## δ′-NTi2
DFT-r2SCAN results
formation energy per atom: -1.45 eV/atom
experimental value: NTi2 (P42/mnm): formation enthalpy = -397.4 kJ/mol (handbook value quoted as experimental)

## zirconium titanium platinum silicide ZrTiPt2Si2 (Pmn2_1), (100) facet, 7.7-Å-thick slab
DFT-r2SCAN results
surface energy σ: 2.37 J m-2

## As3Ga2In4P3 (P1), neutral indium antisite on the phosphorus site (In_P) (site 2 of 3), supercell of 24 atoms
DFT-PBE results
mean radial displacement of the defect's first coordination shell (positive outward): 0.181 angstrom
largest displacement magnitude among host-lattice atoms: 0.232 angstrom

## Cd2SSe (R3m), phosphorus-on-sulfur substitution (P_S), 1/7 substitution
SevenNet-0 (machine-learned potential) results
substitutional energy: 1.54 eV